Crystal & Symmetry & Theory & Remark & Top optical phonon [cm-1] & experiment \\
\hline
LiI & Fm-3m & r2SCAN meta-GGA & without LO-TO splitting & 125 & LiI (Fm-3m): highest zone-centre phonon 144 cm⁻¹ (film, far-infrared transmission) \\
Bi6GeTe10 & R-3m & r2SCAN+rVV10 & without LO-TO splitting & 151 & - \\
monoclinic WMnSr$_{2}$O$_{6}$ & P2$_{1}$/c & r2SCAN+U & without LO-TO splitting & 815 & highest zone-centre phonon 830 cm⁻¹ (powder, Raman) \\
Y-Co-In compound YCo$_{2}$In & Pmma & r2SCAN meta-GGA & has imaginary modes; without LO-TO splitting & 266 & - \\